1. HfZr2SiO8 in I-4: MACE-MPA-0 (machine-learned potential) volume 11 Å³ per atom
2. Al2GaBNSb3 in Amm2: GGA-PBEsol volume 21 Å³ per atom
3. ordered PdNiSi0.5Ge1.5 in Pm, under biaxial strain of +1% in the (001) plane: SevenNet-l3i5 (machine-learned potential) volume 15 Å³ per atom
4. nickel monogermanide in F-43m: GGA-PBEsol volume 18 Å³ per atom [experiment: NiGe (Pnma): volume 13.40 Å³/atom (diffraction)]